Computed values

compound & symmetry & case & theory & remark & result & experiment \\
\hline
TaNbC & P3m1 & neutral Ta vacancy, 27-atom cell & GGA-PBEsol & - & density of states within about 0.4 eV of the Fermi level 0.467 states/eV per atom & - \\
ordered Ge0.9Si0.1 & Cm & V_Ge^{×} center (site 4 of 9), 30-atom cell & LDA & - & computed gap between filled and empty levels 0.000 eV & - \\
Hg3Cd3Se2STe3 & Cm & Te_Se^{×} center, 36-atom cell, from the pure elements & GGA-PBEsol & - & formation energy 0.2 eV & - \\
cristobalite SiO2 & P41212 & - & rigid-ion Morse (force field) & - & volume 13 Å³/atom & volume = 14.27 Å³/atom (296 K, diffraction) \\
NiVSi & F-43m & - & GGA-PBE & without LO-TO splitting & highest zone-center phonon frequency 322 cm-1 & - \\
InBi4SbTe9 & Cm & - & PBE+D3(BJ) & - & volume 33 Å³/atom & - \\
Zr4Hf2C3N3 & C2/m & - & SevenNet-0 (machine-learned potential) & without LO-TO splitting & highest zone-center phonon frequency 582 cm-1 & - \\
ordered Sn0.25Si0.75 & P-4m2 & - & GGA-PBEsol & - & volume 18 Å³/atom & - \\
Hg2Na & P6/mmm & - & GGA-PBEsol & doubtful & density of states within about 0.2 eV of the Fermi level 0.380 states/eV per atom; mean Fermi velocity 8.469 10⁵ m/s & - \\
half-Heusler ZnLiN & - & - & RPBE+D3 & - & computed band gap 0.5 eV & band gap = 1.91 eV (at an unstated temperature) \\
FeNi(0 1 0) surface & Cmmm & 21.5 Å film & GGA-PBE & - & computed band gap 0.0 eV & - \\
SrZrNb2O8 & C2 & - & LAK & doubtful: it includes the strain energy of another functional's geometry & formation energy -3.3 eV/atom & - \\
B1 ZnO(1 1 0) surface & - & 6.1 Å film & GGA-PBE & - & ionization energy 5.2 eV & ZnO (P63mc): ionisation energy = 7.82 eV (photothreshold) \\
TaP & P-6m2 & under -1.2% of biaxial strain in the (0001) plane & GGA-PBEsol & - & density of states within about 0.4 eV of the Fermi level 0.173 states/eV per atom & - \\
ordered SnS1.25Se0.75 & R3m & - & HSE06@PBE & - & computed widest gap near the Fermi level 1.201 eV; computed gap between filled and empty levels 1.201 eV & SnS1.25Se0.75 (alloy, P-3m1): optical gap = 1.71 eV (300 K, piezoreflectance) \\
zeta′-SnAu5 & - & Sn_Au^{×} center (next to 9 Au and 3 Sn), 24-atom cell, Sn-rich & LDA & doubtful: it includes the strain energy of another functional's geometry & formation energy -0.2 eV & - \\
AgAuPdSn & Pmn21 & (100) surface, 7.0 Å film & AM05 & - & work function 4.6 eV & - \\
Au2Ti(0 0 1) surface & I4/mmm & 16.9 Å film & LDA & - & net magnetic moment 0.0 μB/atom & - \\
MoTiN2 & P-6m2 & O_N center, 1 in 18 & GGA-PBE & doubtful: it includes the strain energy of another functional's geometry & substitution energy -0.8 eV & - \\
hydrophilite (CaCl2) & - & (0 0 1) surface, 4.1 Å film & optB88-vdW & - & computed smallest direct gap 5.822 eV & bulk CaCl2 (Pnnm): band gap = 10.5 eV (single crystal, XPS and quantum yield) \\
Zr2S2SeTe & P3m1 & V_Te^{×} center, 24-atom cell, from the pure elements & PBE+D3(BJ) & - & formation energy 1.6 eV & - \\
NiCoSi4 & R-3m & Sn_Si center (10-fold site), 1 in 16 & RPBE & - & density of states within about 0.4 eV of the Fermi level 0.222 states/eV per atom & - \\
Al4InAs4Sb(0 1 0) surface & Imm2 & 8.2 Å film & LDA & - & electron affinity 4.4 eV & - \\
NiPdSi2(0 1 0) surface & Pmn21 & 16.1 Å film & GGA-PBE & - & surface energy 1.7 J/m2 & - \\